DFT results

A freestanding sheet of FeBi2Se4 was studied in MS2, where its theoretical electronic band gap equals 0.00 eV.

Within PBEsol, trigonal Ti3Nb3Al2C4 (space group P3m1) (+0.5% biaxial strain in the (0001) plane) is found to have a theoretical electronic band gap of 0.00 eV.

Within LDA, YTi3N4 (space group Pm-3m) is found to have a theoretical electronic band gap of 0.00 eV.

Within PBE, hexagonal W6ZnSiSe6 (space group P-6) (+2.25% uniaxial strain along [0001]) is found to have a theoretical electronic band gap of 0.00 eV.

Within PBE0@PBE, cubic MgZnAl4O8 (space group F-43m) (+2.25% biaxial strain in the (001) plane, other dimensions held) is found to have a theoretical electronic band gap of 6.47 eV.

Ba2ZrPbO6 (space group P4/mmm) was studied in PBEsol, where its theoretical electronic band gap equals 0.51 eV.

Within GW (G₀W₀@PBEsol), trigonal ordered Mg0.75Zn0.25O (space group P3m1) is found to have a theoretical electronic band gap of 4.15 eV.

Within optB86b-vdW, trigonal GeSnS3Se (space group P3m1) is found to have a theoretical electronic band gap of 0.00 eV.

Measurements on PbSnS3 (orthorhombic, Pnma) find a band gap of 1.05 eV. Within r²SCAN+rVV10, PbSnS3 (space group R3m) is found to have a theoretical electronic band gap of 0.18 eV.

Measurements on unstrained BaTiO3 (tetragonal, P4mm) find a band gap of 3.2 eV. Within LDA, orthorhombic barium titanate (+1% biaxial strain in the (001) plane, other dimensions held) is found to have a theoretical electronic band gap of 2.32 eV.

Cd6ZnSTe6 (space group Cm) was studied in HSE06@PBE, where its theoretical electronic band gap equals 1.41 eV.

Within PBE, YIn2N3 (space group Immm) is found to have a theoretical electronic band gap of 0.29 eV.

Within HSE06@PBE, orthorhombic SnSi2O6 (space group C222) is found to have a theoretical electronic band gap of 4.99 eV.

As measured, unstrained RbH (Fm-3m) has a band gap of 4.91 eV (powder, optical transmission). rock-salt RbH (space group Fm-3m) (+0.75% biaxial strain in the (001) plane) was studied in HSE06@PBE, where its theoretical electronic band gap equals 3.83 eV.

Within r²SCAN, cubic ordered Sc0.25Al0.75N (space group Pm-3m) is found to have a theoretical electronic band gap of 2.62 eV.

Within LDA, a freestanding sheet of Sb4S3SeTe2 is found to have a theoretical electronic band gap of 0.58 eV.

orthorhombic ScCa2TaO6 (space group Pmm2) (on the lattice of ScPb2TaO6) was studied in LAK, where its theoretical electronic band gap equals 3.46 eV.

orthorhombic ordered W0.75Mo0.25O3 (space group Pmm2) (-2.4% biaxial strain in the (001) plane, other dimensions held) was studied in HSE06@PBE, where its theoretical electronic band gap equals 1.99 eV.

Measurements on Mg0.25Zn0.75O (alloy, wurtzite, P63mc) find a band gap of 3.8 eV (film, 300 K, optical absorption). monoclinic ordered Mg0.25Zn0.75O (space group Cm) was studied in HSE06@PBE, where its theoretical electronic band gap equals 3.12 eV.

Within LDA, hexagonal AlBN2 (space group P-6m2) is found to have a theoretical electronic band gap of 2.27 eV.

Measurements on SnO2 (rutile, P42/mnm) find a band gap of 3.7 eV (0 K). trigonal tin dioxide (space group P3221) was studied in GW (G₀W₀@PBE), where its theoretical electronic band gap equals 3.21 eV.

Within PBE+U, Pb2ZrTiO6 (space group P4/mmm) is found to have a theoretical electronic band gap of 2.03 eV.

hexagonal WVSb2 (space group P-6m2) was studied in rSCAN, where its theoretical electronic band gap equals 0.00 eV.

A freestanding sheet of antimony was studied in r²SCAN (remark: doubtful: it relaxed to a cell whose proportions differ from the given one's by over 8%), where its theoretical electronic band gap equals 0.51 eV.